Formula; Space group; System; Functional; Remark; Result; observed
α-yttrium disilicate; -; -1% strain applied along the [001] axis; optB88-vdW; -; calculated direct band gap 4.988 eV; -
VRh8; I4/mmm; -; DFT-LDA; -; density of states within about 0.2 eV of the Fermi energy 1.113 states/eV per atom; -
C9H3Cl2NO2S; No. 15; pressurized to 4.5 GPa; HSE06+D3; -; "distance from C to its farthest first-shell neighbor 1.411 angstrom; ΔV/V -19.24 %"; -
TaMoIr2Co4; No. 65; -; PET-OMat-S (machine-learned potential); -; V/N 12.9 Å^3/atom; -
GeSiO3; P2/c; -; SevenNet-0 (machine-learned potential); without LO-TO splitting; highest phonon wavenumber at q = 0 (without LO–TO splitting) 1088 1/cm; -
Ca2LiIn3Al4; No. 115; -; r2SCAN+rVV10; -; V/N 22.9 Å^3/atom; -
W3VS6Se2; P3m1; -; optB88-vdW; -; magnetic moment per atom 0.07 μB/atom; -
BaFeRhO6; P312; at 3 GPa; HSE; doubtful; maximum atom-resolved spin moment 2.693 Bohr magnetons; -
Cu3Ag2Sn; Amm2; +1.2% uniaxial strain along [100]; r²SCAN; -; "cell parameter a 4.017 angstrom; b lattice parameter 3.998 angstrom; c 11.43 angstrom; ρ_calc 9.498 g/cm³; mean distance to the closest neighbouring atom 2.651 angstrom; shortest bond length from Cu to its first coordination sphere 2.605 angstrom"; -
ordered BeSiP1.5Sb0.5; No. 5; -; GGA-PBEsol; -; minimum optical phonon frequency ω_min at the Γ point (imaginary modes negative) 128.0 1/cm; -
CaRuFeP2; No. 119; -; HSEsol; -; calculated energy gap 0.00 eV; -
Ga2NSb; No. 156; pressurized to 10 GPa; HSEsol; -; calculated energy gap 0.00 eV; -
CoAg2AuIn2; No. 115; -; MACE-MPA-0 (machine-learned potential); -; "C11 88.86 GPa; C12 66.48 GPa; C13 58.93 GPa; C33 146.8 GPa; C44 -18.47 GPa"; -
CsInMo2O8; P-3m1; -2.4% uniaxial strain along [11-20]; r²SCAN; -; calculated energy gap 4.51 eV; -
HfFe4Al8; No. 139; -; HSE; -; magnetic moment per atom 0.62 μB/atom; -
ordered AlSe0.5S0.5; No. 11; in the Ga2SeS lattice; r2SCAN+D3(BJ); -; "mean distance to the closest neighbouring atom 2.347 angstrom; Al-site bond length averaged over the 4 nearest neighbours 2.423 angstrom"; -
LuAg2; No. 191; -; GGA-PBEsol; -; "density of states within about 0.2 eV of the Fermi energy 0.646 states/eV per atom; ⟨v_F⟩ 5.667 10⁵ m/s; Voigt–Reuss–Hill shear modulus 25.28 GPa; Hill Young's modulus E_H 68.95 GPa; C11 151.6 GPa; C12 109.7 GPa"; -
SrCuZnAs2; No. 119; -; PET-MAD-S 1.6 (machine-learned potential); -; minimum optical phonon frequency ω_min at the Γ point (imaginary modes negative) 72.64 1/cm; -
LiAgAl2Se4; No. 82; in the LiAgGa2Se4 lattice; r²SCAN; -; incompressibility 47 GPa; -
Ba2RuNbO6; No. 139; -; r²SCAN; -; "density of states within about 0.4 eV of the Fermi energy 0.275 states/eV per atom; degree of spin polarisation around E_F -85.59 %; maximum atom-resolved spin moment 0.791 Bohr magnetons"; -
C26H12F2N2O4; No. 14; pressurized to 1 GPa; HSE06+D3; -; V/N 9.6 Å^3/atom; C26H12F2N2O4 (P21/c) at ambient pressure: volume 10.64 Å³/atom (295 K, diffraction)
RuVMo2N2; No. 38; -; PBEsol+DMFT; -; "max. long-lived d moment (PM state) 0.294 Bohr magnetons; instantaneous d-shell moment (maximum over sites) 1.778 Bohr magnetons; QP mass enhancement 1.246"; -
HfNi2Si2; I4/mmm; -; SG4; -; calculated energy gap 0.00 eV; -
GeSi2; No. 164; -; r²SCAN; -; V/N 20.9 Å^3/atom; -